Computed values

Within r²SCAN, SnO (tin(II) oxide) (P2_12_12_1) is found to have a mean atomic volume of 19.6 A^3/atom. Experimentally, SnO (P4/nmm) has a volume of 18.13 Å³/atom (296 K, diffraction).
Within r²SCAN, Eu1 F4 H2 (Fddd) is found to have a mean atomic volume of 12.4 A^3/atom.
Sr4AgSn3 (Pmm2) was studied in r²SCAN, where its mean atomic volume equals 34.6 A^3/atom.
Er3Ga5O12 garnet was studied in r²SCAN, where its mean atomic volume equals 11.4 A^3/atom. Measurements on Er3Ga5O12 (Ia-3d) find a volume of 11.50 Å³/atom (diffraction).
Na3ErY2S6 (C2/m) was studied in r²SCAN, where its mean atomic volume equals 22.5 A^3/atom.
Within r²SCAN, Ca1 Ge2 Zn2 (P4/nmm) is found to have a mean atomic volume of 19.1 A^3/atom. In the lab, Ca1 Ge2 Zn2 (I4/mmm) shows a volume of 19.23 Å³/atom (diffraction).
Ac2 H2 I1 P1 (P-3m1) was studied in r²SCAN, where its mean atomic volume equals 24.1 A^3/atom.
Within r²SCAN+rVV10, Nd1 Se3 Yb1 (Cmcm) is found to have a mean atomic volume of 26.1 A^3/atom. Measurements on Nd1 Se3 Yb1 (Cmcm) find a volume of 25.74 Å³/atom (diffraction).
Within r²SCAN, O6 Sb2 W1 (P-1) is found to have a mean atomic volume of 14.3 A^3/atom. As measured, it has a volume of 14.04 Å³/atom (295 K, diffraction).
Within r²SCAN, Hf1 Mo3 (Immm) is found to have a mean atomic volume of 16.8 A^3/atom.
Within r²SCAN, Ge2 La2 Si1 (C2/m) is found to have a mean atomic volume of 24.7 A^3/atom.
B6 Mn5 (Cmmm) was studied in r²SCAN, where its mean atomic volume equals 8.2 A^3/atom.
Within r²SCAN+rVV10, La4As3Se (I4/mmm) is found to have a mean atomic volume of 29.1 A^3/atom.
Ag4 Au1 Pd7 (P-1) was studied in r²SCAN, where its mean atomic volume equals 15.9 A^3/atom.
Br2 Cs1 Re3 Se4 (P2_1/c) was studied in r²SCAN+rVV10, where its mean atomic volume equals 27.5 A^3/atom. In experiments on it, the volume is 27.45 Å³/atom (diffraction).
Ba1 Bi2 Pd3 (C2/m) was studied in r²SCAN, where its mean atomic volume equals 24.2 A^3/atom.